rhombohedral TiCrNi3Si in R3m, #160 / r²SCAN / magnetic moment per atom 0.00 μ_B/atom
rhombohedral Sc2FeCo3 in R-3m, #166 / PBE / V/N 13.8 Å3/atom
BaLaMnO4 in I4mm / r2SCAN+U+rVV10 / crystal density 6.57 g/cm3 / signed distance to the hull of all other phases (positive above) 33 meV/atom / Fermi-level density of states 0.15 per eV per atom
CsCl-type ZrRu / r²SCAN / heat of formation -0.72 eV atom⁻¹; vs measured: formation enthalpy = -137 kJ/mol (calorimetry)
YFe8Si4 in I4/mmm / r²SCAN / V/N 12.8 Å3/atom
Hg3F2 in I4/mmm / r2SCAN+D4 / magnetic moment per atom 0.00 μ_B/atom
tetragonal NaAgC2 in P4/mmm, #123 / r²SCAN / heat of formation 0.37 eV atom⁻¹
trigonal SrAs2O6 in P-31m, #162 / r²SCAN / crystal density 4.93 g/cm3 / signed distance to the hull of all other phases (positive above) -93 meV/atom / cohesive energy per atom 4.66 eV atom⁻¹
rhombohedral ScSbO3 in R-3, #148 / r2SCAN+D4 / calculated band gap E_g 3.28 eV
cubic Rb2ThCl6 in Fm-3m, #225 / HSE06 / calculated direct gap E_g^dir 6.37 eV
monoclinic Cs2Cu3V2Se8 in C2, #5 / r²SCAN / crystal density 4.61 g/cm3 / signed distance to the hull of all other phases (positive above) 28 meV/atom / cohesive energy per atom 3.68 eV atom⁻¹ / Fermi-level density of states 0.52 per eV per atom
tetragonal Fe4NiAl8 in I4/mmm, #139 / r²SCAN / highest magnetic moment on any atom 0.79 μB / magnetic polarization J 0.00 T / abs((N_↑ − N_↓)/(N_↑ + N_↓)) at E_F 0.0 % / energetic preference for ferromagnetism over the lowest-lying alternative ordering -8 meV per magnetic atom
monoclinic Sr2CrOsO6 in P2_1/m, #11 / r2SCAN+U / weak ferromagnetic magnetization μ_0M 0.9 mT
orthorhombic Cr2RuO6 in Cmmm, #65 / PBE / magnetic moment per atom 0.28 μ_B/atom
monoclinic MgTi2O2(PO4)2 in P2_1/c, #14 / r²SCAN / calculated band gap E_g 3.69 eV; vs measured: band gap = 3.37 eV (powder, diffuse reflectance)
monoclinic Li2MnCl5 in C2/m, #12 / r2SCAN+U+rVV10 / magnetic moment per atom 0.00 μ_B/atom
rhombohedral HoLuS2 in R-3m, #166 / PBE / crystal density 8.35 g/cm3 / signed distance to the hull of all other phases (positive above) -2 meV/atom / Fermi-level density of states 0.44 per eV per atom
triclinic Cu3GeO5 in P-1, #2 / r²SCAN / heat of formation -0.98 eV atom⁻¹
hexagonal Mg3CuB4 in P-6m2, #187 / r²SCAN / heat of formation -0.09 eV atom⁻¹
tetragonal Y4NiB2C3 in P4/nmm, #129, non-spin-polarized / r²SCAN / V/N 15.2 Å3/atom
tetragonal Ba2HoCu3O6 in P4/mmm, #123 / HSE06 / crystal density 6.85 g/cm3 / signed distance to the hull of all other phases (positive above) -8 meV/atom
monoclinic In(TeO3)Cl in P2_1/c, #14 / r2SCAN+rVV10 / magnetic moment per atom 0.00 μ_B/atom
hexagonal BaGaSn in P6_3mc, #186 / r²SCAN / V/N 31.9 Å3/atom
orthorhombic CsCuHfTe3 in Cmcm, #63 / PBE / crystal density 6.32 g/cm3 / signed distance to the hull of all other phases (positive above) -62 meV/atom / cohesive energy per atom 3.76 eV atom⁻¹ / Fermi-level density of states 0.07 per eV per atom
triclinic LiFe(PO4)F in P-1, #2, start: r²SCAN / DFT (r2SCAN) / starting DFT (r2SCAN) gap for G0W0 1.81 eV
Fe2PdPt in P4/mmm / r²SCAN / heat of formation -0.24 eV atom⁻¹
LiCo2Se2 in P-3m1 / r²SCAN / magnetic moment per atom 0.00 μ_B/atom
triclinic V4O3(PO4)2 in P-1, #2 / r²SCAN / crystal density 4.13 g/cm3 / signed distance to the hull of all other phases (positive above) -9 meV/atom / cohesive energy per atom 5.92 eV atom⁻¹
tetragonal BaPbBr4 in P4/mmm, #123 / r2SCAN+rVV10 / calculated band gap E_g 2.97 eV
cubic MnCo4Cd in F-43m, #216 / r²SCAN / highest magnetic moment on any atom 3.84 μB / magnetic polarization J 1.65 T / abs((N_↑ − N_↓)/(N_↑ + N_↓)) at E_F 56 % / energetic preference for ferromagnetism over the lowest-lying alternative ordering 140.1 meV per magnetic atom
tetragonal Mg3TeS2 in P4_2/mnm, #136 / r²SCAN / magnetic moment per atom 0.00 μ_B/atom
CuAu-I GaAlAs2 / r2SCAN+rVV10 / V/N 22.6 Å3/atom